{"formula": "trigonal TiW₅", "sg": "P-3m1", "xc": "r2SCAN", "cell volume per atom [A^3/atom]": 15.8}
{"formula": "tetragonal BaPt₂Zn₂", "sg": "I4/mmm", "case": "pressure: 2 GPa", "xc": "PBEsol", "cell volume per atom [A^3/atom]": 19.9}
{"formula": "tetragonal ordered AlP₀.₅As₀.₂₅Sb₀.₂₅", "sg": "I-42m", "xc": "r2SCAN", "cell volume per atom [A^3/atom]": 23.1}
{"formula": "InGa2N2As", "sg": "Imm2", "xc": "r2SCAN", "cell volume per atom [A^3/atom]": 15.7}
{"formula": "monoclinic ordered Ba₀.₂Sr₀.₄Ca₀.₄O", "sg": "C2/m", "xc": "vdW-DF-cx", "cell volume per atom [A^3/atom]": 16.5}
{"formula": "orthorhombic BAlAs₂", "sg": "Pmm2", "case": "+3% (001) biaxial strain", "xc": "r2SCAN", "cell volume per atom [A^3/atom]": 18.7}
{"formula": "hcp Ca", "sg": "P6₃/mmc", "experiment": "Ca (Fm-3m): volume = 43.63 Å³/atom (299 K, diffraction)", "xc": "PET-OMAD-S (machine-learned potential)", "cell volume per atom [A^3/atom]": 40.6}
{"formula": "orthorhombic ScCu₂Au₂Sn", "sg": "Imm2", "xc": "PBEsol", "cell volume per atom [A^3/atom]": 16.8}